Computed values

According to DFT (PBEsol), Nb6Mn4AgPd (space group I4/mmm) has a V/N of 14.9 Å³/atom.

At the MACE-MPA-0 (machine-learned potential) level, ZnGa2SiAsP3 (space group Cm) shows a maximum zone-centre vibrational frequency of the computational cell of 428.9 cm^-1 and an energy relative to the composition-weighted average of ZnGa2SiAs4 and ZnGa2SiP4 in their I-42m forms of 0.026 meV/atom.

According to PET-OMat-S (machine-learned potential), Cu2Ti (space group Cmcm) has a V/N of 13.4 Å³/atom.

According to HSE06 hybrid DFT, ordered KVBr2.5Cl0.5 (space group Amm2) (keeping the Rb2V2Br5Cl lattice) (remark: without LO-TO splitting) has an ω_max(Γ) of 289 cm^-1.

At the DFT (PBEsol) level, LiSc2NbO6 (space group R3) ((0001) in-plane biaxial strain of +4.5%) shows a strain energy per atom of 41.95 meV/atom and a ⟨σ∥⟩ (tension positive) of 12.46 GPa.

According to r2SCAN meta-GGA, Mo2Co2PtNi (space group P4/mmm) has an enthalpy of formation of 0.20 eV atom⁻¹.

According to DFT-LDA, TaW3 (space group P4/mmm) has a V/N of 15.7 Å³/atom.

At the r2SCAN meta-GGA level, MgInNO (space group Pmc2_1) (remark: without LO-TO splitting) shows an ω_max(Γ) of 598 cm^-1.

In experiments on HfSe2 (P-3m1), the band gap is 1.24 eV (300 K, transmittance and thermoreflectance). According to HSE06 hybrid DFT, HfSe2 (space group Pca2_1) has a theoretical VBM–CBM gap of 1.52 eV.

According to GW (G0W0@HSE06), GaAlS2Se (space group Cm) (ε_[010] = -1.2%, uniaxial) has a theoretical VBM–CBM gap of 3.61 eV.

At the r²SCAN+SOC level, ordered PbS0.5Se0.25Te0.25 (space group I-4m2) (under 1.5 GPa) shows a V/N of 28.5 Å³/atom.

According to HSE06 hybrid DFT, V5Pt3 (space group P-4m2) has a theoretical VBM–CBM gap of 0.00 eV.